Calculated properties

Task: estimate the DFT-HSE06 result for Cd2SnGeN4 (I-4).
Answer: calculated smallest valence-to-conduction band gap at the same k-point 1.275 eV, harmonic mean of the directional hole effective masses 0.319 m0, arithmetic mean of the Voigt and Reuss shear moduli 65.08 GPa, E_VRH 170.5 GPa, elastic tensor component C11 212.2 GPa and elastic tensor component C12 117.3 GPa

Q: What does N12-SX give for La4N2Te3 (C2/c)?
A: The calculated smallest valence-to-conduction band gap at the same k-point is 1.813 eV.

Task: estimate the DD-r2SCANH result for pyrochlore Sc2Si2O7 (Fd-3m) (at 4 GPa).
Answer: calculated smallest valence-to-conduction band gap at the same k-point 6.897 eV

Task: estimate the BEEF-vdW result for Ba2AlO3Cl (P4/nmm).
Answer: calculated smallest valence-to-conduction band gap at the same k-point 3.729 eV

Q: What does HSE06+D3 give for SBr (Aea2) (at 2 GPa)?
A: The calculated smallest valence-to-conduction band gap at the same k-point is 3.230 eV.

Q: What does SCAN0 give for Rb2TiCl4Br2 (I4/mmm) (+2.4% biaxial strain in the (001) plane)?
A: The calculated smallest valence-to-conduction band gap at the same k-point is 4.039 eV.

Q: What does PBEsol0 give for Na4HCl2Br (P2/m)?
A: The calculated smallest valence-to-conduction band gap at the same k-point is 5.547 eV.

Task: estimate the PBE0 result for CdZnSi2As4 (I-4) (+2% biaxial strain in the (100) plane, other dimensions held).
Answer: calculated smallest valence-to-conduction band gap at the same k-point 2.032 eV, total energy per atom referenced to zero strain 8.914 meV/atom and average in-plane stress (tensile positive) 3.003 GPa

Task: estimate the vdW-DF3-opt1 result for Mg2Si2PSbAs2 (C2) (+3% biaxial strain in the (001) plane, other dimensions held).
Answer: calculated smallest valence-to-conduction band gap at the same k-point 0.908 eV

Task: estimate the r2SCAN+D4 result for CsGaNH (P3m1).
Answer: calculated smallest valence-to-conduction band gap at the same k-point 2.019 eV

Task: estimate the DD-RSH-CAM result for In3GaTe2SeS (Cm) (+6.75% shear strain between [001] and [010]).
Answer: calculated smallest valence-to-conduction band gap at the same k-point 1.451 eV

Task: estimate the DFT-r2SCAN result for Tl2CdZnF6 (P4/mmm) (+2.4% biaxial strain in the (001) plane, other dimensions held).
Answer: calculated smallest valence-to-conduction band gap at the same k-point 4.291 eV

Task: estimate the DFT-PBEsol result for KHBr2 (R-3m).
Answer: calculated smallest valence-to-conduction band gap at the same k-point 4.618 eV

Q: What does mBEEF give for As4S3O (P1) (+1.5% biaxial strain in the (001) plane)?
A: The calculated smallest valence-to-conduction band gap at the same k-point is 0.808 eV.

Experiment gives Al0.2Ga0.8N (alloy, P63mc) an optical gap of 3.88 eV (film, 298 K, n-type, on sapphire, transmission cut-off near 320 nm, optical transmission).
Task: estimate the DFT-HSE06 result for Ga4AlN5 (I-4).
Answer: calculated smallest valence-to-conduction band gap at the same k-point 3.500 eV

Q: What does revPBE0 give for Hg5S4Se (R3m)?
A: The calculated smallest valence-to-conduction band gap at the same k-point is 0.728 eV.

Task: estimate the HSE06+D3 result for GeCl4 (I-42m).
Answer: calculated smallest valence-to-conduction band gap at the same k-point 6.069 eV

Q: What does DD-RSH-CAM give for AlB5N6 (P3m1)?
A: The calculated smallest valence-to-conduction band gap at the same k-point is 7.222 eV.

Q: What does EV93 give for BaMgO2 (Pnma)?
A: The calculated smallest valence-to-conduction band gap at the same k-point is 3.732 eV.

When unstrained V2O5 (Pmmn) is measured, the smallest direct gap is 2.3 eV (powder, diffuse reflectance).
Task: estimate the DD-r2SCANH result for V2O5 (P-1) (+2% uniaxial strain along [100]).
Answer: calculated smallest valence-to-conduction band gap at the same k-point 3.978 eV

Task: estimate the DFT-HSE06 result for Fr4ZnAs2 (R-3m).
Answer: calculated smallest valence-to-conduction band gap at the same k-point 1.073 eV

Q: What does DFT-HSE06 give for stannite CuZn2InS4 (+0.8% uniaxial strain along [110])?
A: The calculated smallest valence-to-conduction band gap at the same k-point is 2.042 eV, the total energy per atom referenced to zero strain is 0.344 meV/atom and the axial stress under uniaxial loading (tensile positive) is 0.660 GPa.

Task: estimate the DFT (LDA) result for Ga2Se2S (Cm) (-4.5% biaxial strain in the (100) plane).
Answer: calculated smallest valence-to-conduction band gap at the same k-point 0.984 eV

Task: estimate the PBE0 result for Al3AsSb2 (Imm2).
Answer: calculated smallest valence-to-conduction band gap at the same k-point 2.494 eV